DFT (r2SCAN) predicts that orthorhombic Ni$_{3}$SnGe$_{2}$ (nickel tin germanide) (space group Immm, #71) has a volumetric mass density of 8.25 g/cm3, an energy relative to the most stable decomposition products of 14 meV/atom, a cohesive energy of 4.39 eV atom⁻¹ and a total DOS at the Fermi energy of 0.32 per eV per atom.
DD-RSH-CAM with spin-orbit coupling predicts that palmierite-type barium orthovanadate has an offset of the lowest direct gap above the band gap calculated with DD-RSH-CAM of 0.17 eV.
DFT (r2SCAN) predicts that Ca3CdZnAs2Se2 (space group R3m) has a magnetic moment per atom of 0.0 μB per atom.
r2SCAN+rVV10 gives hexagonal LiSrAs (lithium strontium arsenide) (space group P6$_{3}$/mmc, #194) a m*$_{e}$ along the lightest axis of 0.35 m_e, a heaviest principal electron mass of 1.08 m_e, an energy of the next band above the CBM at the same k-point, relative to the CBM of 0.57 eV, a smallest splitting between the lowest and next conduction bands near the conduction band minimum of 0.35 eV, a magnitude of the exchange splitting of the conduction band edge of 0.00 eV and a minimum eigenvalue of the hole effective-mass tensor of 0.40 m_e.
DFT-PBEsol gives hexagonal hafnium mononitride (space group P6$_{3}$/mmc, #194) a rigidity modulus of 189 GPa and a Young's modulus (Y) of 462 GPa. In the lab, HfN (Fm-3m) shows a Young's modulus of 420 GPa (ceramic, 298 K, 5% porosity). In the lab, HfN (cubic, Fm-3m) shows a shear modulus of 202 GPa.
DFT (r2SCAN) predicts that the (100) surface of La2O3 (space group Pbcn) has an E$_{vac}$ − E$_{VBM}$ of 3.9 eV.
r2SCAN+rVV10 gives orthorhombic Cs$_{3}$RbPtTe (cesium rubidium platinum telluride) (space group Pmn2$_{1}$, #31) a volume of 43 Å³/atom.
hybrid DFT (HSE06) predicts that Ta2VO3(AsO4)3 (space group P2/c) has a theoretical band gap including spin-orbit coupling of 3.56 eV.
r2SCAN+rVV10 gives a (0001) slab of rhombohedral AlGeS$_{3}$ (space group R$\bar{3}$, #148) an E$_{vac}$ − E$_{VBM}$ of 6.3 eV.
r2SCAN+rVV10 predicts that iridarsenite (iridium diarsenide) (space group P2$_{1}$/c, #14) has a volume of 17 Å³/atom. Experimentally, IrAs2 (P21/c) has a volume of 17.34 Å³/atom (diffraction).
hybrid DFT (HSE06) predicts that tetragonal silver tetrachlorogallate (space group P$\bar{4}$2c, #112) has a theoretical electronic band gap of 4.7 eV.
DFT (r2SCAN) predicts that a (0001) slab of trigonal intermetallic ScMo$_{3}$ (space group P3m1, #156) has a surface energy per unit area of 2.4 J m⁻².
DFT (r2SCAN) predicts that a (001) slab of orthorhombic Ca$_{3}$CrN$_{3}$ (calcium chromium nitride) (space group Cmcm, #63) has a surface energy per unit area of 0.9 J m⁻².
HSE06+MBD-FI (on r2SCAN+U+rVV10's structures) gives rhombohedral LiTiV$_{2}$F$_{15}$ (lithium titanium vanadium fluoride) (space group R3c, #161) (scheme: MBD-FI, parts: layers) (remark: unreliable with an alkali metal) a HSE06 exfoliation energy per unit area with many-body dispersion (MBD-FI) of 10.0 meV/Å².
DFT (r2SCAN) gives LiTl2In3F12 (space group R-3m) a volumetric mass density of 5.13 g/cm3, an energy relative to the most stable decomposition products of 64 meV/atom and a cohesive energy of 3.93 eV atom⁻¹.
r2SCAN+U, scaled to measurement gives triclinic Li$_{7}$Mg$_{8}$Zn$_{18}$Ga$_{7}$O$_{40}$ (space group P1, #1) (ion: Mn2+, site: Mg) a r²SCAN+U emission energy E$_{em}$ of Mn²⁺ of 2.37 eV.
r2SCAN+U+rVV10 predicts that a (11$\bar{2}$0) slab of trigonal MgNi$_{2}$F$_{6}$ (magnesium nickel fluoride) (space group P$\bar{3}$1m, #162) has a surface energy per unit area of 1.0 J m⁻².
DFT (r2SCAN) predicts that monoclinic calcium strontium orthosilicate (space group P2$_{1}$/c, #14) has a volume of 13 Å³/atom. Experimentally, SrCaSiO4 (Pna21) has a volume of 13.21 Å³/atom (diffraction).
MS2 gives LaCrN3 (space group C2/c) a volumetric mass density of 4.96 g/cm3.
DFT (r2SCAN) predicts that ilmenite-type lithium tantalate (space group R$\bar{3}$, #148) has a magnetic moment per atom of 0.0 μB per atom.
r2SCAN+rVV10 gives KSr2Ni5Ge5 (space group Amm2) a volume of 19 Å³/atom.
DFT (r2SCAN) predicts that ZnSCl2 (space group C2) (gap: HSE06, wavelength: 589, thickness: 500) has a theoretical E$_{P}$ at the smallest direct gap of 0.01 eV.
DFT (r2SCAN) predicts that CuBe3AlO5 (space group P3m1) has a volume of 8 Å³/atom.
DFT (r2SCAN) gives the (011) surface of Ag5Hg2In5(SO4)12 (space group P2/m) (remark: perhaps lowered by a distortion) a surface energy per unit area of 0.5 J m⁻².